Simulation summary

Crystal, Symmetry, System, measured, Functional, Remark, Volume per atom [Å³ per atom]
Cs3LiPd2H4, "Amm2, orthorhombic", -, -, PET-MAD-S 1.6+D3(BJ) (machine-learned potential), -, 23
Mn5MoSi2, "P-4m2, tetragonal", -, -, DFT (PBEsol), -, 11
Ni3Cu3Sn2, "Pmmm, orthorhombic", -, -, HSE06 hybrid DFT, -, 13
Mg3Hg2S5, "I-4m2, tetragonal", -, -, DFT (PBEsol), -, 24
CaSnS2, "P4/mmm, tetragonal", -, -, r2SCAN meta-GGA, -, 24
FeTa2TeS5, "Cm, monoclinic", -, -, rVV10, -, 21
Ba2SrCu3As3, R32, +0.5% uniaxial strain along [11-20], -, DFT (PBEsol), -, 23
RbBiV2O6, "I-42m, tetragonal", -, -, DFT (PBEsol), doubtful, 11
Sr3Ga2As4, "C2/m, monoclinic", +1% [010] uniaxial strain, -, DFT (PBEsol), -, 26
Cs3H2F, "Fmmm, orthorhombic", -, -, HSE06 hybrid DFT, -, 31
ScGe2SbTe5, "P3m1, trigonal", at 3 GPa, -, rev-vdW-DF2, -, 27
La2InO2, "I4/mmm, tetragonal", -, -, PET-OMAD-S (machine-learned potential), -, 23
CuCoSnSe4, "Imma, orthorhombic", -, -, r2SCAN meta-GGA, -, 21
CaLa2Ag6, "P6/mmm, hexagonal", -0.8% [11-20] uniaxial strain, -, r2SCAN meta-GGA, -, 24
KH2PO3S, "Cm, monoclinic", biaxially strained by +3% in the (001) plane, "unstrained KH2PO3S (Cm): volume 14.40 Å³/atom (293 K, diffraction)", PET-OMat-S (machine-learned potential), -, 16
SiSSe, "P21/c, monoclinic", +1% [001] uniaxial strain, -, DFT-LDA, -, 23
Cs2SnPbSe6, "P1, triclinic", biaxially strained by -1% in the (001) plane, -, DFT (PBEsol), -, 35
WSe2, R-3m, -, WSe2 (P63/mmc): volume 20.15 Å³/atom (diffraction), SevenNet-l3i5+D3(BJ) (machine-learned potential), -, 20
TiCuB, "P-3m1, trigonal", biaxially strained by -3% in the (0001) plane, -, DFT (PBEsol), -, 11
Ta3Au, "Cmmm, orthorhombic", at 8 GPa, Ta3Au (Pm-3n) at ambient pressure: volume 17.78 Å³/atom (diffraction), PET-OMat-S (machine-learned potential), -, 17
InB4P4Sb, "Imm2, orthorhombic", -, -, DFT (PBEsol), -, 15
Al6AsN5, "P31m, trigonal", -, -, SevenNet-l3i5 (machine-learned potential), -, 12
strontium zirconium oxide, "Cmcm, orthorhombic", at 5 GPa, SrZrO3 (Pnma) at ambient pressure: volume 13.79 Å³/atom (diffraction), DFT (PBEsol), -, 13
Mg2Cd3S5, "I-4m2, tetragonal", -, -, CHGNet 0.3.0 (machine-learned potential), -, 25
yttrium oxide iodide, "R-3m, rhombohedral", -, -, PET-OMAD-S+D3(BJ) (machine-learned potential), -, 22
Zr6CuP2, P-62m, -, -, DFT-LDA, -, 18
carbon bisulfide, "R-3c, rhombohedral", at 1 GPa, -, r²SCAN+D3(BJ), -, 23
SrScAg2Ga2, "P-3m1, trigonal", +2.25% [0001] uniaxial strain, -, TPSS, -, 23
FePt2Zn, P4/mmm, -1.2% biaxial strain in the (001) plane, -, SOGGA, -, 13
tetragonal diplatinum silicide, -, -2% [110] uniaxial strain, unstrained Pt2Si (I4/mmm): volume 15.49 Å³/atom (diffraction), DFT (PBEsol), -, 15
CaGe2O5, P-1, -, volume 11.35 Å³/atom (diffraction), r2SCAN meta-GGA, -, 11
IrRu7, "Fm-3m, cubic", -, -, MS0, -, 13